Calculated properties

With r2SCAN, we obtain for KInGe2O6 (C2/c) an average high-frequency dielectric constant of 3.281 and a n∞ (orientational average) of 1.811.

With PBEsol, we obtain for ordered Cs0.75Rb0.25Te (Pm) (remark: doubtful) an average high-frequency dielectric constant of 6.173 and a n∞ (orientational average) of 2.485.

With r2SCAN+D4, we obtain for cadmium silicon phosphide chalcopyrite (+2.4% uniaxial strain along [110]) an average high-frequency dielectric constant of 9.652 and a n∞ (orientational average) of 3.107. Experiment gives unstrained CdSiP2 (I-42d) a refractive index of 3.414 (at 632.8 nm, in the basal plane, 300 K).

Calculations on barium aluminum indium oxide (BaAlInO4) (P63) with r2SCAN+D3(BJ) yield an average high-frequency dielectric constant of 3.193, a n∞ (orientational average) of 1.787 and an extraordinary minus ordinary refractive index of -0.047.

Calculations on Zn4AlGa3P4O4 (P1) with r2SCAN yield an average high-frequency dielectric constant of 7.006 and a n∞ (orientational average) of 2.647.

Calculations on CuSc2AsS2 (I-4m2) with PBEsol (remark: doubtful) yield an average high-frequency dielectric constant of 8.921 and a n∞ (orientational average) of 2.987.

With PBEsol, we obtain for zinc-blende BeSe (F-43m) (-0.5% biaxial strain in the (001) plane) an average high-frequency dielectric constant of 6.129, a n∞ (orientational average) of 2.476 and an extraordinary minus ordinary refractive index of 0.008. In experiments on unstrained BeSe (F-43m), the electronic permittivity is 6.1.

Calculations on Na3WO3F3 (R3) with LDA yield an average high-frequency dielectric constant of 2.511, a n∞ (orientational average) of 1.585 and an extraordinary minus ordinary refractive index of -0.086.

Calculations on Pb2Cd2S3Te (R3m) with PBEsol (remark: doubtful) yield an average high-frequency dielectric constant of 8.453 and a n∞ (orientational average) of 2.907.

With PBEsol, we obtain for ordered GaP0.5As0.5 (Pmc21) (remark: doubtful) an average high-frequency dielectric constant of 11.57 and a n∞ (orientational average) of 3.402.

Calculations on scandium gallium nitride (Sc4Ga3N7) (R3m) with PBEsol (remark: doubtful) yield an average high-frequency dielectric constant of 10.03 and a n∞ (orientational average) of 3.168.

Calculations on rutile GeO2 (P42/mnm) (+1.8% shear strain between [001] and [100]) with LDA (remark: doubtful: the cell may not be fully relaxed) yield an average high-frequency dielectric constant of 4.319. As measured, unstrained GeO2 (P42/mnm) has an electronic permittivity of 4.4 (along c).

With PBEsol, we obtain for double perovskite Cs2NaInBr6 an average high-frequency dielectric constant of 3.422, a n∞ (orientational average) of 1.850 and an extraordinary minus ordinary refractive index of 0.000.

With PBEsol, we obtain for Fr2NaGaCl3F3 (Fmm2) an average high-frequency dielectric constant of 2.734 and a n∞ (orientational average) of 1.654.

Calculations on Mg4Te2SSe (Pmm2) with PBEsol yield an average high-frequency dielectric constant of 5.143 and a n∞ (orientational average) of 2.268.

Calculations on Mg2Cd2ZnTe5 (R3m) (+2.25% shear strain between [0001] and [1-100]) with PBEsol (remark: doubtful) yield an average high-frequency dielectric constant of 7.513 and a n∞ (orientational average) of 2.741.

With PBEsol, we obtain for CsO4I (I41/amd) an average high-frequency dielectric constant of 2.674, a n∞ (orientational average) of 1.635 and an extraordinary minus ordinary refractive index of 0.001.

Calculations on indium gallium aluminum phosphide (In3Ga3AlP7) (R3m) with PBEsol (remark: doubtful) yield an average high-frequency dielectric constant of 10.66, an orientation-averaged phonon thermal conductivity at 300 K of 29.66 W/mK, a κL (⊥ c, 300 K) of 33.85 W/mK, a c-axis lattice thermal conductivity at 300 K of 21.28 W/mK, an average lattice thermal conductivity of the isotopically pure crystal at 300 K of 30.23 W/mK and a n∞ (orientational average) of 3.264.

Calculations on Ga3BP4 (R3m) (+2% uniaxial strain along [0001], other dimensions held) with PBEsol (remark: doubtful) yield an average high-frequency dielectric constant of 10.87 and a n∞ (orientational average) of 3.297.

Calculations on calcium lead sulfide (Ca3PbS4) (P4/mmm) (at 6 GPa) with PBEsol (remark: doubtful: two programs disagree under PBEsol) yield an average high-frequency dielectric constant of 8.897 and a n∞ (orientational average) of 2.983.

Calculations on Mg2HfO4 (C2/m) with r2SCAN+D3(BJ) yield an average high-frequency dielectric constant of 3.202 and a n∞ (orientational average) of 1.789.

Calculations on B4PAsSb2 (Amm2) with PBEsol (remark: doubtful) yield an average high-frequency dielectric constant of 10.96, an orientation-averaged phonon thermal conductivity at 300 K of 166.3 W/mK, an average lattice thermal conductivity of the isotopically pure crystal at 300 K of 199.8 W/mK and a n∞ (orientational average) of 3.310.

Calculations on rubidium lutetium gallium chloride (Rb2LuGaCl6) (R-3) with PBEsol yield an average high-frequency dielectric constant of 3.213, a n∞ (orientational average) of 1.792 and an extraordinary minus ordinary refractive index of -0.031.

With PBEsol, we obtain for MgHg2Cd2S5 (Imm2) (remark: doubtful) an average high-frequency dielectric constant of 7.522 and a n∞ (orientational average) of 2.743.

With PBEsol, we obtain for sodium indium selenide (NaInSe2) (P-3m1) (-1% biaxial strain in the (0001) plane) (remark: doubtful) an average high-frequency dielectric constant of 7.673 and a n∞ (orientational average) of 2.770.

With LDA, we obtain for In2Te5 (diindium pentatelluride) (I4/m) (remark: doubtful) an average high-frequency dielectric constant of 17.87 and a n∞ (orientational average) of 4.228.

Calculations on barium strontium niobium oxide (Ba3SrNb2O9) (P-3m1) with PBEsol yield an average high-frequency dielectric constant of 4.580, a n∞ (orientational average) of 2.140 and an extraordinary minus ordinary refractive index of -0.109.

With PBEsol, we obtain for ordered Cd0.25Zn0.75S0.25Se0.75 (P3m1) (on the lattice of MgZn3SSe3) (remark: doubtful) an average high-frequency dielectric constant of 7.132 and a n∞ (orientational average) of 2.671.

Calculations on NaBrF4 (sodium tetrafluorobromate) (I-4) with PBEsol yield an average high-frequency dielectric constant of 1.991, a n∞ (orientational average) of 1.411 and an extraordinary minus ordinary refractive index of -0.206.

With PBEsol, we obtain for ordered Cd0.25Hg0.25Zn0.5S (R3m) (remark: doubtful) an average high-frequency dielectric constant of 7.413 and a n∞ (orientational average) of 2.723.

Calculations on NaLiGa2S4 (I-4) with r2SCAN+D3(BJ) yield an average high-frequency dielectric constant of 4.372, a n∞ (orientational average) of 2.091 and an extraordinary minus ordinary refractive index of 0.032.

With PBEsol, we obtain for MgPo (magnesium polonide) (F-43m) (remark: doubtful) an average high-frequency dielectric constant of 7.173 and a n∞ (orientational average) of 2.678.